Computed values

When Sr2Al3Ga5S14 (P1, triclinic) is calculated with PBEsol, the mean atomic volume is 24.0 Å3/atom. We ran MACE-MPA-0 (machine-learned potential) on Ir3PtSn8 (Pm-3m, cubic) and found that its bulk modulus B_0 is 93 GPa. When Ba3SSe2 (Immm, orthorhombic) (constrained to the Sr3SSe2 lattice) is calculated with PBEsol+D3(BJ), the theoretical E_g^dir is 1.549 eV. We ran SCAN+rVV10 on Mg2PbS3 (P-3m1, trigonal) and found that its formation energy per atom is -1.31 eV/atom. We ran HSE06 on Rh5Ge3 (Cmmm, orthorhombic) and found that its theoretical band gap is 0.00 eV. Experimentally, Rh5Ge3 (Pbam) has a band gap of 0 eV (a metal, no gap). When K3InI4 (I4/mmm, tetragonal) ([100] axis strained uniaxially by +2%) is calculated with SevenNet-0 (machine-learned potential), the strain-induced change in total energy is 1.293 meV per atom and the uniaxial stress σ (positive in tension) is 0.430 GPa. When SrWO4 (P2/c, monoclinic) is calculated with r2SCAN (remark: doubtful: it includes the strain energy of another functional's geometry), the relative total energy (I41/a phase taken as zero) is 62.32 meV per atom. When ScPtGa (P-62m, hexagonal) is calculated with vdW-DF-cx, the density of electronic states g(E) within roughly 0.2 eV on either side of the Fermi level is 0.645 states/eV per atom. When RbNaS (P4/nmm, tetragonal) ([001] axis strained uniaxially by +1%) is calculated with PBEsol, the average Poisson strain is -0.342 %. When Ba2PdAgC (P4/mmm) is calculated with MACE-MPA-0 (machine-learned potential) (remark: without LO-TO splitting), the highest-frequency Γ mode without LO–TO splitting is 594 1/cm. We ran PBEsol on SrCaTe2 (P4/mmm, tetragonal) and found that its formation energy per atom is -1.69 eV/atom. We ran DD-r²SCANH on Ca4Sn2TeSe5 (C2/m, monoclinic) and found that its theoretical band gap is 1.97 eV. We ran r2SCAN on RbKSeS (P3m1, trigonal) and found that its lowest zone-center optical phonon frequency (negative if imaginary) is 79.32 1/cm, its mean κ_lat (T = 300 K) is 1.050 W m-1 K-1, its κ_lat ⊥ c at room temperature is 1.157 W m-1 K-1, its c-axis lattice thermal conductivity at room temperature is 0.836 W m-1 K-1 and its Tr(κ_L)/3 at room temperature with zero isotopic mass variance is 1.054 W m-1 K-1. We ran MACE-MPA-0 (machine-learned potential) on CoTlSi (P21/m) and found that its lowest zone-center optical phonon frequency (negative if imaginary) is 26.46 1/cm. When V5Ru (Cmmm, orthorhombic) is calculated with MACE-MPA-0 (machine-learned potential), the mean atomic volume is 13.5 Å3/atom. We ran optB88-vdW on HgIn4Sb4S (R3m, rhombohedral) and found that its mean atomic volume is 35.2 Å3/atom. When In2Ga2AlAs5 (Imm2, orthorhombic) is calculated with PBEsol, the Hill-averaged shear modulus G_H is 34.60 GPa, the VRH-averaged elastic modulus E is 87.82 GPa, the ν_H is 0.269, the empirically estimated Vickers hardness is 5.224 GPa, the polycrystalline P-wave velocity is 4.606 km s⁻¹ and the v_t (polycrystal) is 2.588 km s⁻¹. We ran AM05 on Cs2MgH4 (I4/mmm, tetragonal) (uniaxial ε_[100] = +1.6%, ε_⊥ = 0) and found that its lowest zone-center optical phonon frequency (negative if imaginary) is 59.12 1/cm. When SrNb2Au2 (I4/mmm) is calculated with PBEsol, the mean atomic volume is 21.5 Å3/atom. When GaAlSb2 (R3m) is calculated with WC (remark: doubtful: it includes the strain energy of another functional's geometry), the formation energy per atom is -0.13 eV/atom. When ScAu2Ga (Fm-3m) is calculated with AM05, the density of electronic states g(E) within roughly 0.2 eV on either side of the Fermi level is 0.430 states/eV per atom and the average v_F is 7.526 10⁵ m/s. When Sn2GeSi5 (P-42m, tetragonal) is calculated with r2SCAN, the mean atomic volume is 23.8 Å3/atom. We ran HSE06 on SrNb2Cu2 (I4/mmm, tetragonal) (constrained to the SrNb2Ir2 lattice) and found that its theoretical band gap is 0.00 eV. When KNa2P (Immm, orthorhombic) is calculated with PBEsol (remark: doubtful), the relative permittivity ε_r (electronic contribution, averaged over directions) is 7.030 and the direction-averaged n(0) is 2.651. We ran HSE06 on MgZr2Rh (P4mm) and found that its formation energy per atom is -0.50 eV/atom. When CdMnTe2 (Pmm2, orthorhombic) (constrained to the CdZnTe2 lattice) is calculated with r²SCAN+rVV10, the theoretical band gap is 0.64 eV. Experimentally, unstrained CdMnTe2 (alloy, F-43m) has a band gap of 2.1 eV (293 K, optical absorption edge). When Hf2VMo2 (R-3m, rhombohedral) ([11-20] axis strained uniaxially by +2.4%) is calculated with r2SCAN, the average Poisson strain is -0.835 %. When TaCuAl4 (P4/mmm, tetragonal) is calculated with r2SCAN, the out-of-plane (c-axis) ρλ product is 12.68 10⁻¹⁶ Ω m². When Mg6AuGa (I4/mmm, tetragonal) is calculated with OFR2, the formation energy per atom is -0.17 eV/atom. We ran r2SCAN on AgNiP (P4/nmm, tetragonal) and found that its out-of-plane (c-axis) ρλ product is 11.24 10⁻¹⁶ Ω m². We ran HSE06 on SnZnS2 (C2) and found that its theoretical E_g^dir is 2.023 eV and its m_h* (harmonic average over directions) is 0.478 m0. When Sc6SnSiO2 (Fm-3m, cubic) is calculated with WC, the formation energy per atom is -1.65 eV/atom.